Calculated properties

Experiment gives CoP (Pnma) a volume of 11.66 Å³/atom (diffraction). At the GGA-PBEsol level, MnP-type cobalt monophosphide shows a volume of 11.1 Å³/atom.

At the WC level, MnFePtNi9 (Amm2) shows a net magnetic moment of 0.99 μB/atom.

Measurements on MnTe (Fm-3m) find a volume of 26.73 Å³/atom (diffraction). According to LDA, manganese monotelluride (P63/mmc) has a volume of 18.5 Å³/atom.

According to r²SCAN, tripotassium bismuthide (Fm-3m) (at 2 gigapascals) (remark: doubtful) has a hole mass (harmonic mean over directions) of 0.509 m_e.

According to PET-OMAD-S (machine-learned potential), ordered Ba0.5Sr0.5HfO3 (Imm2) (at 10 gigapascals) has a volume of 13.1 Å³/atom.

At the PBE+U level, HgV2P4O14 (P-1) shows a net magnetic moment of 0.19 μB/atom.

According to PET-MAD-S 1.6 (machine-learned potential), Zr2CSn MAX phase (P63/mmc) (-0.8% uniaxial strain along [11-20]) has a volume of 18.1 Å³/atom.

Experimentally, NaBF4 (Cmcm) has a volume of 12.11 Å³/atom (diffraction). At the GGA-PBE level, ferruccite (sodium borofluoride) (Cmcm) shows a volume of 12.9 Å³/atom.

At the SCAN level, TiGa2 (P6/mmm) shows a density of states within about 0.2 eV of the Fermi level of 0.711 states/eV per atom, a mean Fermi velocity of 3.089 10⁵ m/s, a spin polarisation near the Fermi level of 48.25 % and a largest spin moment on one atom of 0.393 μB.

At the GGA-PBE level, ordered Sc0.6Al0.4N (R-3m) (-4.5% (0001) biaxial strain, out-of-plane dimension fixed) shows a theoretical smallest direct gap of 1.154 eV.

At the GGA-PBEsol level, Li16Sb2N8O (R-3) shows a theoretical smallest direct gap of 2.429 eV.

At the MS2 level, a two-dimensional structure of MoSSe (uniaxial strain of +1.6% in the sheet plane, transverse to the shortest primitive vector) (remark: doubtful) shows an ionization energy of 6.19 eV.

At the PET-OMAD-S+D3(BJ) (machine-learned potential) level, ordered In0.75Ga0.25Te (Cm) (remark: without LO-TO splitting) shows a highest zone-center phonon frequency of 238 cm-1.

According to r²SCAN, W5Co (Cmmm) (at 7.5 GPa) has a net magnetic moment of 0.37 μB/atom.

According to PET-OMat-S (machine-learned potential), TiCrCSi (R3m) has a volume of 11.9 Å³/atom.

According to GGA-PBEsol, ordered MgSe0.8Te0.2 (Imm2) has a formation energy of -1.13 eV/atom.

According to LDA, tellurium-I (at 4 gigapascals) has a lowest optical phonon at the zone centre (negative if imaginary) of 77.64 cm⁻¹.

At the r²SCAN level, a sheet of VCrCl6 (-0.5% uniaxial strain in its plane, at right angles to a shortest lattice vector) shows a largest spin moment on one atom of 2.948 μB.

At the PBE0@PBE level, ordered Mg0.5Zn0.5Se (P3m1) shows a theoretical band gap of 3.39 eV.

According to GGA-PBE, Na2AgCuO4 (Amm2) (biaxial ε_∥ = +0.5%, (100) plane) has a theoretical smallest direct gap of 0.718 eV.

According to Tersoff (force field), SiGe (Imm2) (-1% biaxial strain in the (001) plane) has a lowest optical phonon at the zone centre (negative if imaginary) of 113.7 cm⁻¹.

According to r²SCAN, CdSnSbBi (Pmm2) (biaxial ε_∥ = -3%, (100) plane) has a density of states within about 0.2 eV of the Fermi level of 0.417 states/eV per atom and a mean Fermi velocity of 7.245 10⁵ m/s.

At the HSE03 level, ordered WS0.75SeTe0.25 (P3m1) shows a theoretical band gap of 0.81 eV.

According to MACE-MPA-0 (machine-learned potential), Ba2CaSn3O9 (P4/mmm) (remark: without LO-TO splitting) has a highest zone-center phonon frequency of 750 cm-1.

According to optB86b-vdW, CsCl-type caesium bromide has a volume of 38.9 Å³/atom.

At the PET-OMat-S (machine-learned potential) level, Ge3SSeTe (P3m1) shows a lowest optical phonon at the zone centre (negative if imaginary) of 46.46 cm⁻¹.

At the GGA-PBEsol level, Bi5SbAs6 (Cm) (cell parameters taken from Sn5SbAs6) shows a density of states within about 0.4 eV of the Fermi level of 0.285 states/eV per atom.

At the GGA-PBEsol level, zirconium silicon telluride (P4/nmm) (cell parameters taken from ZrSiSe) shows a density of states within about 0.2 eV of the Fermi level of 0.272 states/eV per atom, a shear modulus (Hill average) of 102.2 GPa, a Young's modulus (Hill average) of 256.3 GPa, an elastic constant C11 of 277.5 GPa, an elastic constant C12 of 131.6 GPa and an elastic constant C13 of 130.2 GPa.

At the PET-OMat-S (machine-learned potential) level, CaMg2Sb2 (P-3m1) (remark: without LO-TO splitting) shows a highest zone-center phonon frequency of 238 cm-1.

At the WC level, Mg3Se2Te (P3m1) shows a volume of 28.8 Å³/atom.

At the PBE+D3(BJ) level, hexagonal trilithium antimonide shows a hole mass (harmonic mean over directions) of 0.449 m_e.

According to PBE+U, Mn2AlO5 (Cmcm) has a volume of 10.9 Å³/atom.